compound  functional  remark  result  experiment
cubic double perovskite WMgBa2O6  DFT (r2SCAN)  without LO-TO splitting  highest zone-center phonon 811 cm⁻¹  highest zone-centre phonon = 812 cm⁻¹ (powder, Raman)
CsCl-type CdTm  DFT (r2SCAN)  -  electron phonon coupling lambda 0.34; three lowest branches share of lambda 50 %; superconducting temperature without 4f moments 0.00 K; superconducting temperature anisotropic without 4f moments 0.00 K; Sommerfeld coefficient with phonon enhancement 4.1 mJ/(K² mol of formula units); states of both spins at Fermi level 0.66 per eV per atom  -